Calculated properties

Compound  Space group  System  Theory  Remark  Result  observed
Ca6AlSi2  Pnma  -  r2SCAN meta-GGA  -  mass per unit volume 2.10 g cm⁻³; formation energy ΔE<sub>cp</sub> relative to the most competing phases 36 meV per atom; cohesive energy 3.22 eV per atom  -
InAlO3  R32  -  G0W0 with spin-orbit coupling  -  calculated energy gap 5.0 eV  -
RbGa<sub>4</sub>Ge  Pmn2<sub>1</sub>, orthorhombic  -  r2SCAN+rVV10  -  magnetic moment 0.0 μ_B/atom  -
Mg<sub>2</sub>InAl<sub>3</sub>Te<sub>4</sub>Se<sub>4</sub>  P2, monoclinic  -  the study of doping limits (r2SCAN+rVV10, against HSE06's band edges)  -  p-type doping limit relative to the valence band maximum 0.69 eV; n-type doping limit (E<sub>CBM</sub> − E<sub>F</sub>) 0.90 eV; minimum of the electron and hole doping limits 0.69 eV  -
BiCuS  P1, triclinic  -  HSE06 hybrid DFT  -  calculated energy gap 0.1 eV  -
ScGe<sub>3</sub>  Cmcm, orthorhombic  -  DFT (PBEsol)  -  modulus of rigidity (G) 60 GPa; Young's modulus 146 GPa  -
CsCuSe<sub>2</sub>  Cmcm, orthorhombic  -  r2SCAN+rVV10  -  enthalpy of formation -0.6 eV per atom  -
Pb<sub>3</sub>Bi<sub>4</sub>Te<sub>6</sub>  R-3m, rhombohedral  -  r2SCAN+rVV10  -  magnetic moment 0.0 μ_B/atom  -
Nb<sub>2</sub>Ni<sub>5</sub>Pd  P2<sub>1</sub>/m, monoclinic  -  r2SCAN meta-GGA  -  magnetic moment 0.0 μ_B/atom  -
GaAlN<sub>2</sub>  I-42d, tetragonal  -  HSE06 hybrid DFT  -  calculated E<sub>g</sub>^dir 4.23 eV  -
WFe<sub>2</sub>Be  Fm-3m, cubic  -  r2SCAN meta-GGA  -  bulk elastic modulus 162 GPa  -
beryllium silicate (Be<sub>2</sub>SiO<sub>4</sub>)  I-42d, tetragonal  interstitial Na (Na<sub>i</sub>)  the study of a defect (r2SCAN, against HSE06's band edges, with one trapped carrier's self-interaction removed)  -  defect formation energy at mid-gap under the most favorable growth conditions 4.64 eV; formation energy of interstitial Na at mid-gap, referenced to elemental Na 3.54 eV  -
Cs<sub>12</sub>Ag<sub>5</sub>BiAuTa<sub>5</sub>Te<sub>20</sub>Se<sub>4</sub>(012) surface  F222, orthorhombic  -  r2SCAN meta-GGA  perhaps lowered by a distortion  E<sub>surf</sub> 0.1 J/m^2  -
palladium(II) selenide (PdSe)  P4<sub>2</sub>/mmc, tetragonal  -  HSE06 hybrid DFT  -  volume 22 A^3/atom  PdSe (P42/mbc): volume = 19.50 Å³/atom (153 K, diffraction)
Ca<sub>5</sub>V<sub>3</sub>O<sub>13</sub>  P-6, hexagonal  -  r2SCAN+U  -  magnetic moment 0.0 μ_B/atom  -
CsRbSi<sub>4</sub>O<sub>9</sub>(12-30) surface  P6<sub>3</sub>, hexagonal  -  r2SCAN meta-GGA  -  E<sub>surf</sub> 1.3 J/m^2  -
BaSc<sub>2</sub>Se<sub>4</sub>(100) surface  Pnma, orthorhombic  -  r2SCAN meta-GGA  -  ionization potential 3.6 eV  -
Ge<sub>3</sub>As<sub>4</sub>O<sub>12</sub>  I-43d, cubic  -  r2SCAN meta-GGA  -  enthalpy of formation -1.5 eV per atom  -
Cs4Cd6OS7  P1  -  r2SCANh  -  magnetic moment 0.0 μ_B/atom  -
Y5Ge4  R3  -  r2SCAN meta-GGA  -  volume 25 A^3/atom  Y5Ge4 (Pnma): volume = 24.04 Å³/atom (298 K, diffraction)
Ca3Mg8RuRh3  I4/mmm  -  r2SCAN meta-GGA  -  enthalpy of formation -0.3 eV per atom  -
Ce2Ta2C3  Cmmm  -  r2SCAN meta-GGA  -  magnetic moment 0.0 μ_B/atom  -
Li3Au  Fm-3m  -  r2SCAN meta-GGA  -  mass per unit volume 5.91 g cm⁻³; formation energy ΔE<sub>cp</sub> relative to the most competing phases -7 meV per atom; cohesive energy 2.43 eV per atom; density of states at the Fermi energy 0.30 per eV per atom  -
BeZr4Ta2Br12  P-1  (1-11) surface  r2SCAN+rVV10  -  E<sub>surf</sub> 0.3 J/m^2  -
calcite-type indium borate  -  interstitial H (H<sub>i</sub>)  the study of a defect in DD-RSH-CAM (with r2SCAN's lattice and size correction)  -  interstitial H donor level below the CBM (DD-RSH-CAM) 0.91 eV; DD-RSH-CAM acceptor transition level of the defect relative to the valence band maximum 5.42 eV; deepest defect level from the nearest band edge (DD-RSH-CAM) 0.91 eV; E<sub>f</sub>(H_i⁺) at the VBM (DD-RSH-CAM, relative to H<sub>2</sub> gas) -3.04 eV  -
OsSbSe  P2<sub>1</sub>/c, monoclinic  -  r2SCAN+rVV10  -  volume 20 A^3/atom  -
Ni<sub>5</sub>Ge<sub>3</sub>(31-3) surface  C2/c, monoclinic  no spin  r2SCAN meta-GGA  -  E<sub>surf</sub> 1.6 J/m^2  -
NbPd<sub>3</sub>Te(001) surface  Pmmn, orthorhombic  -  r2SCAN meta-GGA  on (001), next to Te  H<sub>2</sub>S dissociated-state energy with the fragments next to each other (r2SCAN meta-GGA) 1.84 eV  -
MnNi<sub>6</sub>Ir  Fm-3m, cubic  -  r2SCAN meta-GGA  -  bulk elastic modulus 219 GPa  -
W<sub>4</sub>(N<sub>2</sub>)(N<sub>3</sub>H)(N<sub>3</sub>)<sub>22</sub>  P1, triclinic  -  HSE06+D3  -  enthalpy of formation 0.6 eV per atom  -
pararammelsbergite (nickel diarsenide)  -  -  r2SCAN meta-GGA  -  volume 16 A^3/atom  volume = 16.03 Å³/atom (diffraction)
CsWO<sub>3</sub>F  P-1, triclinic  -  r2SCAN meta-GGA  -  magnetic moment 0.0 μ_B/atom  -